Simulation summary

Task: estimate the GGA-PBE result for L12 Cu3Au.
Answer: heat of formation -0.04 eV per atom
In the lab, it shows a formation enthalpy of -29 kJ/mol (320 K).

Task: estimate the GGA-PBE result for GaAl2In3N6 in C2/m, #12.
Answer: mean Al–neighbor distance (6 nearest neighbors) 2.115 angstrom and mean Ga–neighbor distance (6 nearest neighbors) 2.164 angstrom

Q: What does rev-vdW-DF2 give for GaInSb2 in Cm?
A: The DOS within ~0.4 eV of E_F is 0.423 states/eV per atom.

Task: estimate the GGA-PBEsol result for a (0 1 0)-oriented surface of CdYRbAs2 in Cmc21, #36 (7.5 Å thick layer).
Answer: average nearest-neighbour interatomic distance 2.759 angstrom, z_max − z_min of the slab's atomic positions 6.073 angstrom and shortest interatomic distance d_min 2.622 angstrom